First-principles data

As1 Ge5 La8 (I4̄), neutral C interstitial (Cᵢ), 28-atom cell, from the pure elements by r2SCAN+SOC (remark: doubtful: it includes the strain energy of another functional's geometry) → defect formation enthalpy ΔHf 1.33 eV
MgHgZn4Te6 (Cm), neutral Cu interstitial, 36-atom cell, from the pure elements by DFT-PBEsol (remark: doubtful) → defect formation enthalpy ΔHf 1.61 eV
Cd3 Mg1 S3 Se1 (P1), Cu substitutional on Cd (Cu(Cd)) (next to 3 S and 1 Se), 1 in 12 by DFT-HSE06 → substitution energy 1.66 eV
Br1 Cl3 Li4 (Pm3̄m), neutral missing Li atom (v(Li)) (next to 6 Cl), 32-atom cell by DFT-PBEsol → average outward breathing displacement of the defect's nearest neighbours 0.100 Å, maximum atomic displacement in the host lattice 0.102 Å
Sc3HfPd4 (R-3m), (11-20) surface, 11.6 Å film by DFT-HSE06 → computed E_gap 0.00 eV
Ti3Mo2Co (P4/mmm), neutral Ti-on-Co antisite, 24-atom cell by DFT-r2SCAN (remark: doubtful) → average outward breathing displacement of the defect's nearest neighbours 0.064 Å, maximum atomic displacement in the host lattice 0.091 Å
Zr6GaBi2 (P-62m) by DFT-PBEsol → DOS within ~0.4 eV of EF 0.496 states/eV per atom
Zr2PdGe2 (P4/mbm) by PBEsol+DMFT → long-time d-shell moment in the paramagnet (maximum over sites) 0.026 μ_B, largest instantaneous d-shell magnetic moment 0.787 μ_B
titanium iron nitride (Ti₅FeN₆) (C2/m) by DFT-r2SCAN (remark: not the ground state) → a-axis lattice constant 5.184 Å, lattice parameter b 8.972 Å, unit-cell edge length c 5.185 Å, mass density 5.541 g/cm3, mean nearest-neighbour distance 2.102 Å, β (conventional cell) 109.5 deg
platinum bismuth telluride (Pt₂Bi₃Te) (P3̄), Se substitutional on Te (Se(Te)), 1 in 6 by r2SCAN+SOC (remark: doubtful: it includes the strain energy of another functional's geometry) → substitution energy 0.06 eV
NaBC (P63/mmc), Sr substituting for Na, 7.14% Sr by DFT-r2SCAN (remark: doubtful) → total magnetization of the cell 0.176 μ_B, highest spin moment of any atom 0.018 μ_B
sodium titanium fluoride (Na₂TiF₆) (P3̄1m) by DFT-HSE06 → computed widest gap in the density of states around EF 7.264 eV, computed E_gap (HOMO-LUMO) 7.264 eV
TiNb4 (C2/m), (100) surface, 13.4 Å film by DFT (LDA) → DOS within ~0.2 eV of EF 1.413 states/eV per atom
Al8 As1 P7 (Pm), Zn substitutional on Al (Zn(Al)) (site 7 of 8), 1 in 32 by DFT-r2SCAN → a-axis lattice constant 6.738 Å, lattice parameter b 3.882 Å, unit-cell edge length c 12.93 Å, average distance from the impurity site to the 4 nearest atoms 2.385 Å, relative change in volume per atom -0.056 %
S6 Se2 Sn3 V1 (Cm), neutral Se-on-Sn antisite defect (Se(Sn)) (next to 4 S and 2 Se), 24-atom cell by CAM-B3LYP → computed widest gap in the density of states around EF 3.675 eV, computed E_gap (HOMO-LUMO) 3.675 eV, total magnetization of the cell 2 μ_B, highest spin moment of any atom 1.845 μ_B
MgV2Pd9 (P4/mmm) by r2SCAN+D3(BJ) → DOS within ~0.4 eV of EF 0.856 states/eV per atom, degree of spin polarisation around EF 36.34 %, highest spin moment of any atom 1.500 μ_B
Mo2 S3 Se1 (R3m), P substitutional on Se (P(Se)) (site 1 of 2), 1 in 6 by r2SCAN0 (remark: doubtful: the run may have ended in a false, metastable or unconverged electronic or spin state) → computed widest gap in the density of states around EF 0.598 eV, computed E_gap (HOMO-LUMO) 0.000 eV, total magnetization of the cell 0.500 μ_B, highest spin moment of any atom 0.145 μ_B [lab value: Mo2 S3 Se1 (alloy, P63/mmc): optical gap = 1.79 eV (1 layer, photoluminescence)]
S1 Se1 Sn1 (P2/m) by HSE06+D3 → computed minimum direct band gap 1.816 eV
lanthanum scandium aluminum oxide (La₂ScAlO₆) (P2₁/c), Hg substitutional on Al (Hg(Al)), 1 in 4 by r2SCAN+rVV10 → total magnetization of the cell 1 μ_B, highest spin moment of any atom 0.272 μ_B
BaAg2Te2 (Pnma), (010) surface, 4.6 Å film by DFT-r2SCAN → ionization energy 4.70 eV
HfZrV2S8 (C2/m), sheet, 1 layer by rVV10 → magnetic moment 0.17 Bohr magnetons per atom
lanthanum rhodium germanide (La₂Rh₃Ge) (R3̄m), As substitutional on Ge (As(Ge)), 1 in 4 by optB88-vdW (remark: doubtful: it includes the strain energy of another functional's geometry) → substitution energy -0.20 eV
Ca₂Cu₃Ga intermetallic (P6₃/mmc), (101̄0) facet, 4.6 Å film by DFT-HSE06 → computed E_gap 0.00 eV
tantalum molybdenum carbide (TaMo₃C₄) (Pm3̄m) by DFT-PBEsol (remark: doubtful: the cell and its end members may not have kept one structure) → mixing energy relative to TaC and MoC in the Fm3̄m structure 4.824 meV atom⁻¹